First-principles data

Q: What does LDA (VWN) give for SSeW in R3m?
A: The calculated minimum direct band gap is 1.776 eV.
In the lab, SSeW (alloy, P63/mmc) shows an optical gap of 1.77 eV (1 layer, micro-photoluminescence peak).